Calculated properties

compound, symmetry, theory, computed bandgap energy [eV], observed
monoclinic gallium(III) sulfide, No. 9, hybrid DFT (HSE06), 2.95, "band gap = 3.05 eV (monoclinic, single crystal, 300 K, thermoreflectance)"
MgRu₂Si₂, No. 139, DFT (r2SCAN), 0.00, -
Cs2PdSe8, I41/acd, hybrid DFT (HSE06), 2.05, -
GaCrF3, P-1, r2SCAN+U+rVV10, 1.51, -